Simulation summary

O substituting for N in Al2NP in P3m1 (1 in 9) was studied in PBE+D3 (remark: doubtful: it includes the strain energy of another functional's geometry), where its substitution energy equals -1.5 eV.
In the lab, Ga2AsP (alloy, F-43m) shows a band gap of 2.0 eV (300 K). CuAu-ordered Ga2AsP in P-4m2 was studied in WC, where its calculated band gap equals 0.9 eV.